formula	symmetry	system	method	result	measured
cubic ordered SnSb<sub>0.25</sub>As<sub>0.75</sub>	#221	-	PBE	computed band-gap energy 0.00 eV	-
TiAgAl2	P4/mmm	-	MACE-MPA-0 (machine-learned potential)	lowest optical phonon frequency at Γ (imaginary shown as negative) 131.4 cm⁻¹	-
delafossite LaCuO<sub>2</sub>	#166	-	PET-OMAD-S (machine-learned potential)	average volume per atom 18.0 Å3/atom	volume = 18.10 Å³/atom (diffraction)
CaGaSiH	P3m1	+1.5% biaxial strain in the (0001) plane	MACE-MPA-0 (machine-learned potential)	average volume per atom 17.2 Å3/atom	unstrained CaGaSiH (P3m1): volume = 17.26 Å³/atom (diffraction)
Hf2TiTaN4	I-4m2	-	RPBE	heat of formation -1.34 eV atom⁻¹	-
β-lithium aluminide	-	+3% uniaxial strain along [111]	PBEsol	c-axis resistivity–mean free path product 23.77 10⁻¹⁶ Ω m²; energy relative to the unstrained structure 4.535 meV/atom; uniaxial stress (tension positive) 3.163 GPa	-
cubic vanadium	#229	-	PBE	compression modulus 181 GPa	bulk modulus = 160 GPa (bcc)
hexagonal lead sulfide	#194	-	LDA	computed band-gap energy 1.07 eV	PbS (phase not stated): band gap = 0.41 eV (direct, bulk)
tetragonal B<sub>3</sub>N<sub>2</sub>P	#119	+1% biaxial strain in the (100) plane	HSE06@PBE	computed band-gap energy 2.02 eV	-
antifluorite rubidium selenide	#225	-	PET-OMAD-S (machine-learned potential)	average volume per atom 41.9 Å3/atom	volume = 42.97 Å³/atom (diffraction)
AlBNP	R3m	-	PET-OMAD-S (machine-learned potential)	G<sub>H</sub> 101.2 GPa; isotropic Young's modulus in the Voigt–Reuss–Hill (VRH) scheme 252.4 GPa; elastic constant C<sub>11</sub> 337.9 GPa; elastic constant C<sub>12</sub> 86.43 GPa; elastic constant C<sub>13</sub> 65.16 GPa; elastic constant C<sub>33</sub> 386.2 GPa	-
orthorhombic ordered Hf<sub>0.25</sub>Ti<sub>0.75</sub>N	#65	-	PBEsol	electron-phonon coupling strength λ 0.723; electron mean free path (EMFP) at room temperature 3.875 nm	-
wurtzite zinc sulfide	-	-0.8% biaxial strain in the (0001) plane	PET-OMat-S (machine-learned potential)	average lattice thermal conductivity at room temperature 34.36 W m⁻¹ K⁻¹; lattice thermal conductivity κ<sub>⊥</sub> (normal to c) at room temperature 33.82 W m⁻¹ K⁻¹; c-axis lattice thermal conductivity at room temperature 35.43 W m⁻¹ K⁻¹; isotropic average of the lattice thermal conductivity tensor at room temperature in the absence of isotopic disorder 38.10 W m⁻¹ K⁻¹	unstrained ZnS (cubic, F-43m): thermal conductivity = 0.27 W/(cm K), or 27 W/(m K) (300 K); unstrained ZnS (phase not stated): thermal conductivity = 27 W/(m K) (polycrystal, CVD, multispectral grade); unstrained ZnS (wurtzite, P63mc): thermal conductivity = 27 W/(m K) (in the basal plane)
NaCl-type strontium selenide	-	-1.5% biaxial strain in the (001) plane	WC	average volume per atom 29.0 Å3/atom	unstrained SrSe (Fm-3m): volume = 30.23 Å³/atom (diffraction)
MgZnO2	P3m1	+1% biaxial strain in the (0001) plane	PBEsol	computed E<sub>g</sub> (direct) 1.723 eV	MgZnO2 (alloy, P63mc): band gap = 4.5 eV (film)
B1 tantalum carbide	-	-0.8% biaxial strain in the (001) plane	LDA	ρ<sub>0λ</sub> within the basal plane 6.755 10⁻¹⁶ Ω m²; c-axis resistivity–mean free path product 6.876 10⁻¹⁶ Ω m²; energy relative to the unstrained structure 3.745 meV/atom; avg. in-plane stress (+ = tension) -7.087 GPa	-
CuIr	P4/mmm	-	PBEsol	compression modulus 260 GPa	-
PbSb2O6-type strontium metaantimonate	#162	-	PET-OMAD-S (machine-learned potential)	G<sub>H</sub> 44.80 GPa; isotropic Young's modulus in the Voigt–Reuss–Hill (VRH) scheme 115.8 GPa; elastic constant C<sub>11</sub> 217.4 GPa; elastic constant C<sub>12</sub> 103.1 GPa; elastic constant C<sub>13</sub> 49.72 GPa; elastic constant C<sub>33</sub> 94.44 GPa	-
L1₂-ordered AgPd<sub>3</sub>	-	-	PBEsol	polycrystalline shear wave velocity 2.204 km/s; Debye temperature Θ<sub>D</sub> from the average sound velocity 299.5 K	-
monoclinic Cu<sub>3</sub>LaAl<sub>2</sub>O<sub>6</sub>	#12	-	PBEsol	polycrystalline shear wave velocity 3.209 km/s; Debye temperature Θ<sub>D</sub> from the average sound velocity 466.9 K	-
tetragonal VTaO<sub>4</sub>	#119	-	PBEsol	compression modulus 174 GPa	-
rock salt strontium telluride	-	+2.4% biaxial strain in the (110) plane, other dimensions held	GW (G0W0@PBE)	computed band-gap energy 2.82 eV	unstrained SrTe (Fm-3m): smallest direct gap = 3.6 eV (optical spectroscopy)
trigonal strontium disilicide	#164	-	r²SCAN	elastic constant C<sub>13</sub> 30.67 GPa; elastic constant C<sub>33</sub> 77.56 GPa; elastic constant C<sub>44</sub> 46.52 GPa; Drude plasma energy ħω_p averaged over directions 2.932 eV; in-plane Drude plasma frequency 3.154 eV; Drude plasma energy ħω_p along the c axis 2.427 eV	-
β-tin silicon	#141	-	r²SCAN	electronic density of states near the Fermi level (within about 0.2 eV) 0.329 states/eV per atom; mean magnitude of the group velocity on the Fermi surface 13.14 10⁵ m/s; ΔE relative to the 2H diamond structure 422.7 meV/atom	-
MoPt2-type VPt<sub>2</sub>	-	-	PET-OMAD-S (machine-learned potential)	average volume per atom 14.2 Å3/atom	volume = 14.39 Å³/atom (diffraction)
C11b TaNi<sub>2</sub>	-	+2% uniaxial strain along [110]	PBEsol	⟨ε<sub>⊥</sub>⟩ -0.439 %	-
hexagonal close-packed silver	-	-0.5% biaxial strain in the (0001) plane	GFN1-xTB (tight binding)	average volume per atom 18.8 Å3/atom	unstrained Ag (P63/mmc): volume = 17.81 Å³/atom (diffraction)
hexagonal ordered Ta<sub>0.5</sub>Nb<sub>0.5</sub>Si	#187	-	PBEsol	ρ<sub>0λ</sub> within the basal plane 12.18 10⁻¹⁶ Ω m²; c-axis resistivity–mean free path product 8.219 10⁻¹⁶ Ω m²	-
In2GaAs3	P-3m1	-	PBEsol	compression modulus 75 GPa	-
rhombohedral aluminum carbide	-	+0.8% uniaxial strain along [0001]	LDA	average volume per atom 11.3 Å3/atom	unstrained Al4C3 (R-3m): volume = 11.42 Å³/atom (diffraction)
halite (sodium chloride)	-	+1.5% biaxial strain in the (001) plane, other dimensions held	GW (G0W0@PBE)	computed band-gap energy 7.97 eV	unstrained NaCl (NaCl structure, Fm-3m): band gap = 8.6 eV
trigonal Ta<sub>2</sub>VWC<sub>2</sub>	#156	-	r²SCAN	elastic constant C<sub>33</sub> 501.1 GPa; elastic constant C<sub>44</sub> 115.2 GPa; Poisson's ratio (Voigt–Reuss–Hill average) 0.280; longitudinal wave velocity of the polycrystalline aggregate 5.831 km/s; polycrystalline shear wave velocity 3.224 km/s; Debye temperature Θ<sub>D</sub> from the average sound velocity 458.1 K	-